Computed values

GGA-PBE gives Ru2USi2 [#139] (remark: without LO-TO splitting) a highest Γ-point phonon frequency of 438 cm^-1. Experimentally, Ru2USi2 (I4/mmm) has a highest zone-centre phonon of 434 cm⁻¹ (body-centred tetragonal, single crystal, 300 K, Raman scattering). AFQMC predicts that boron carbide [#8] (structure relaxed at the r²SCAN level) (remark: in a supercell of 15 atoms, carried to the infinite crystal by the RPA) has an average volume per atom of 7.2 Å^3/atom. r²SCAN+D3 predicts that indium(I) bromide [#63] has a high-frequency dielectric constant of 7.31. Experimentally, InBr (Cmcm) has an electronic permittivity of 6.5. vdW-DF-cx predicts that gold(I) iodide [#138] has a formation energy per atom of 0.04 eV per atom. In the lab, it shows a formation enthalpy of 0.2 kcal/mol, or 0.0043 eV/atom (298 K). r²SCAN gives TiBaSi3O9 [#188] a single-crystal elastic constant C33 of 223 GPa, a single-crystal elastic constant C44 of 59.3 GPa and a single-crystal elastic constant C66 of 63.6 GPa. GGA-PBE predicts that orthorhombic cesium lead bromide has a cell length a of 8.530 angstrom, a unit-cell edge length b of 11.894 angstrom and a lattice parameter c of 8.262 angstrom. When it is measured, a = 5.874 Å (perovskite, on the paper's own axes). PBE, Reuss's bound, as under hydrostatic pressure gives CeRhAs [Pnma] an incompressibility of 90 GPa. When it is measured, the bulk modulus is 70 GPa (250 K, synchrotron powder XRD in a diamond anvil cell to 2.5 GPa). SCAN predicts that PbCl2-type thorium disulfide [#62] has a calculated minimum vertical gap between the valence and conduction bands of 1.42 eV. HSEsol gives Rb(H2SeO3)(HSeO3) [P212121] a calculated minimum vertical gap between the valence and conduction bands of 5.76 eV. Experiment gives Rb(H2SeO3)(HSeO3) (P212121) an optical gap of 4.84 eV (single crystal, 293 K, optical absorption edge). BLYP gives alpha-tungsten hexachloride (remark: it relaxed far from the starting structure) a calculated minimum vertical gap between the valence and conduction bands of 2.01 eV. G₀W₀@HSE06 predicts that cotunnite-type PbBr2 [Pnma] (on the r2SCAN+rVV10 structure) has a calculated band gap of 4.88 eV. In the lab, it shows a band gap of 4.23 eV (from exciton spectrum). OFR2 predicts that rock-salt ZrC [Fm-3m] has a calculated band gap of 0.00 eV. vdW-DF2 gives hcp thallium a single-crystal elastic constant C33 of 32.2 GPa, a single-crystal elastic constant C44 of 4.7 GPa and a single-crystal elastic constant C66 of 2.5 GPa. Measurements on Tl (P63/mmc) find a C33 of 52.8 GPa (single crystal, 300 K), a C44 of 7.3 GPa (hexagonal, single crystal, 298 K) and a C66 of 2.7 GPa (hcp, 300 K). HSE gives CeTl2P2S7 [#14] an average volume per atom of 27.4 Å^3/atom. Experiment gives CeTl2P2S7 (P21/c) a volume of 25.06 Å³/atom (175 K, diffraction). vdW-DF3-opt2 gives α-strontium an incompressibility of 13 GPa. In the lab, it shows a bulk modulus of 12.1 GPa. r²SCAN+rVV10 predicts that hexavanadium tridecaoxide [#12] has an incompressibility of 192 GPa.